[LAK] cubic strontium titanium oxide, +3% shear strain between [001] and [110]: electron effective mass m* = 0.66 m_e [observed: SrTiO3 (Pm-3m): electron mass = 1.5 mₑ (a cyclotron mass, at a low temperature, by quantum oscillations, on electron-doped single crystals)]
[GGA-PBEsol] CsNaTeSe in #156: electron effective mass m* = 0.36 m_e
[TASK] thallium indium fluoride (TlInF6) in #148: electron effective mass m* = 0.66 m_e
[SCAN+rVV10] KLaSiSe2S2 in P21: electron effective mass m* = 1.52 m_e
[r²SCAN] Rb2InGaAs2O in #8, at 1 GPa (remark: doubtful): electron effective mass m* = 0.30 m_e
[rVV10] SnH3Cl in #36: electron effective mass m* = 0.42 m_e
[r²SCAN] C6H7NSe3 in #11: electron effective mass m* = 1.77 m_e
[r²SCAN] NaSnF2I in #11: electron effective mass m* = 0.71 m_e
[r2SCAN+rVV10] SnPbCd2Br4I4 in #2, +2.25% biaxial strain in the (100) plane, other dimensions held: electron effective mass m* = 0.39 m_e
[LDA] C52H46S4 in #2 (remark: doubtful): electron effective mass m* = 2.46 m_e
[TASK] Ga2S2Te in #109, +0.5% uniaxial strain along [100] (remark: doubtful: the cell may not be fully relaxed): electron effective mass m* = 0.52 m_e
[mBJ] C18H10Cl2O2S2 in #2, at 3 GPa (remark: doubtful): electron effective mass m* = 4.79 m_e
[r2SCAN+rVV10] cobalt platinum fluoride (CoPtF6) in #163 (remark: doubtful): electron effective mass m* = 2.00 m_e
[LDA+SOC] calcium magnesium copper phosphide (Ca3Mg2Cu2P4) in #164 (remark: doubtful: the gap is so narrow that the bands may be inverted): electron effective mass m* = 0.56 m_e
[GGA-PBEsol] aluminum copper sulfide (AlCuS2) in #166, on the lattice of ScCuS2: electron effective mass m* = 0.38 m_e [observed: unstrained AlCuS2 (I-42d): electron mass = 0.12 m_e (single crystal, exciton reflectivity analysis)]
[GGA-PBEsol] potassium thallium gold iodide (KTlAu2I4) in #23, -3.6% biaxial strain in the (010) plane, other dimensions held (remark: doubtful): electron effective mass m* = 0.66 m_e